Calculated properties

Hg_Ga in Cr3Ga [Pm-3n, cubic] (x_Hg = 12.5%) was studied in optB88-vdW, where its electronic DOS in a window of about ±0.4 eV centered on the Fermi energy equals 0.778 states/eV per atom.
Within WC, LiYHfZr [P3m1, trigonal] is found to have an electronic DOS in a window of about ±0.4 eV centered on the Fermi energy of 1.096 states/eV per atom.
The (11-20) surface of HfSe [P-6m2] (5.2 Å film) was studied in SevenNet-l3i5 (machine-learned potential), where its E_surf equals 1.0 J/m2.
The (100) facet of tetragonal YOF [P4/nmm, tetragonal] (slab thickness = 7.6 Å) was studied in PET-OMat-S (machine-learned potential), where its E_surf equals 0.9 J/m2.
Te_I in KNaI2 [R-3m, rhombohedral] (1 out of 14) was studied in DFT (PBE) (remark: doubtful: it includes the strain energy of another functional's geometry), where its substitution energy E_sub equals 2.5 eV.
Within DFT (PBEsol), L10 PdAu [P4/mmm] is found to have an average Fermi velocity of 4.972 10⁵ m/s.
Within DFT (PBE), cubic BaTiO3 [Pm-3m, cubic] is found to have a volume of 13 A^3/atom. Experimentally, it has a volume of 13.14 Å³/atom (298 K, diffraction).
Within DFT (PBE), the (010) facet of TaW2 [Fmmm, orthorhombic] (slab thickness = 6.9 Å) is found to have a calculated band gap E_g of 0.0 eV.
The (101) facet of PtSi4 [P4/nbm, tetragonal] (slab thickness = 7.3 Å) was studied in DFT (PBEsol) (remark: doubtful: it includes the strain energy of another functional's geometry), where its E_surf equals 1.0 J/m2.
Within TPSS, In_Y⁰ in Y2Sc3InN6 [C2/m, monoclinic] (24-atom simulation cell, with respect to the elemental phases) (remark: doubtful: it includes the strain energy of another functional's geometry) is found to have a defect formation enthalpy ΔH_f of 4.1 eV.
The (11-20) facet of pilsenite (Bi4Te3) (slab thickness = 11.1 Å) was studied in DFT (PBE), where its work function φ equals 4.2 eV.
Within PW91, the (001) surface of InGaBi2 [P42/nmc] (9.9 Å film) (remark: doubtful: it includes the strain energy of another functional's geometry) is found to have an E_surf of 0.2 J/m2.
The (001) surface of MgCuAl2 [Cmcm] (14.1 Å film) was studied in rev-vdW-DF2, where its work function φ equals 4.4 eV.
A neutral In vacancy (site 2 of 5) in In5AlN6 [P3m1] (36-atom cell, from the pure elements) was studied in DFT-LDA (remark: doubtful: it includes the strain energy of another functional's geometry), where its defect formation enthalpy ΔH_f equals 6.9 eV.
Sc2AlN3 [Immm, orthorhombic] ((001) biaxial strain ε = -1.5% (a {110} plane of the underlying cubic structure)) was studied in DFT (PBEsol), where its lattice constant a equals 3.015 Å, its lattice parameter b equals 4.353 Å and its c-axis length equals 9.207 Å.
The (11-20) facet of CoNiSi4 [R-3m, rhombohedral] (slab thickness = 5.7 Å) was studied in DFT (PBE), where its E_surf equals 1.6 J/m2.